compound; space group; case; functional; remark; result; lab value
trigonal InAu2PdCo; P3m1; uniaxial strain ∥ [0001]: -1%; PBEsol; -; "density of states within about 0.4 eV of the Fermi energy 0.937 states/eV per atom; maximum atom-resolved spin moment 1.876 Bohr magnetons; elastic strain energy 0.990 meV per atom; uniaxial stress σ (positive in tension) -1.775 GPa"; -
hexagonal Co2Rh3Mo; P-6m2; -; LAK; doubtful: it includes the strain energy of another functional's geometry; formation energy from the elements -0.01 eV/atom; -
monoclinic ZnPb5S2Te4; Cm; -; PBEsol; -; mean atomic volume 31.6 Å3/atom; -
rhombohedral AlCdPTe; R3m; -; r²SCAN; -; mean atomic volume 26.6 Å3/atom; -
monoclinic Au2Rb5KBr4; C2/m; -; r2SCAN+SOC; doubtful; harmonic mean of the directional hole effective masses 2.515 m_0; -
hexagonal PdCaO3; P6_3/mmc; external pressure of 4 GPa; LDA; -; conduction-band effective mass 0.83 m_0; -
orthorhombic Co2Fe2Mn3; Fmmm; uniaxial strain ∥ [001]: +2.4%; PET-OMat-S (machine-learned potential); -; mean atomic volume 11.4 Å3/atom; -
Pd; Fm-3m; -; LDA; doubtful; density of states within about 0.2 eV of the Fermi energy 2.131 states/eV per atom; -
tetragonal In2Ni3PdZr2; P-4m2; -; HSE06; -; mean atomic volume 16.0 Å3/atom; -
monoclinic MgBa5; C2/m; -; HSE06; -; "density of states within about 0.2 eV of the Fermi energy 1.306 states/eV per atom; G_H 6.54 GPa; VRH Young's modulus 15.75 GPa; Poisson's ratio (Voigt–Reuss–Hill average) 0.205; longitudinal sound speed in the polycrystalline material 2.300 km s⁻¹; aggregate shear-wave velocity V_S 1.401 km s⁻¹"; -
rhombohedral PbNiF6; R-3; -; r²SCAN; -; formation energy from the elements -2.17 eV/atom; -
L12 Ni3Ge; -; -; r²SCAN; -; mean atomic volume 11.0 Å3/atom; -
trigonal Co2Ir2Ru; P-3m1; 120-degree spiral spin configuration; LDA; -; net spin moment 0.00 μB/atom; -
monoclinic Ni2Co; C2/m; uniaxial strain ∥ [010]: -3%; vdW-DF2; -; net spin moment 0.91 μB/atom; -
tetragonal Ni2TaAl; P4/mmm; -; MS2; doubtful; avg. Fermi velocity v_F 4.501 10⁵ m/s; -
La2Zn2Cu; C2/m; -; LDA; -; density of states within about 0.2 eV of the Fermi energy 0.764 states/eV per atom; -
hexagonal Al3IrTa2; P6_3/mmc; -; PBEsol; -; density of states within about 0.4 eV of the Fermi energy 0.513 states/eV per atom; -
B2 RuV; Pm-3m; -; r²SCAN; -; mean atomic volume 13.4 Å3/atom; volume = 13.37 Å³/atom (diffraction)
orthorhombic Sr3C; Cmme; external pressure of 2 GPa; r²SCAN; -; "cell length a 6.621 angstrom; b-axis length 20.93 angstrom; lattice parameter c 3.777 angstrom; ρ 3.488 g/cm3; average nearest-neighbor distance ⟨d_NN⟩ 2.886 angstrom; d_min(Sr–first shell) 2.594 angstrom"; -
211 MAX phase AlTi2C; -; +1.5% equibiaxial strain in (10-10); HSE03; -; calculated E_g 0.00 eV; unstrained AlTi2C (MAX phase, P63/mmc): band gap = 0 eV (a metal, no gap)
trigonal WMo2V8Hf; P3m1; external pressure of 10 GPa; PBEsol; -; mean atomic volume 13.7 Å3/atom; -
Y2Rh6Al3B; P-6m2; -; MACE-MPA-0 (machine-learned potential); -; mean atomic volume 16.3 Å3/atom; -
orthorhombic CoGe2; Cmce; uniaxial strain ∥ [100]: +1%; r²SCAN; -; "density of states within about 0.4 eV of the Fermi energy 0.394 states/eV per atom; elastic strain energy 0.873 meV per atom; uniaxial stress σ (positive in tension) 1.978 GPa"; -
orthorhombic C4H6I2N2Zn; Cmcm; external pressure of 8 GPa; HSE06+D3; -; calculated E_g 4.05 eV; -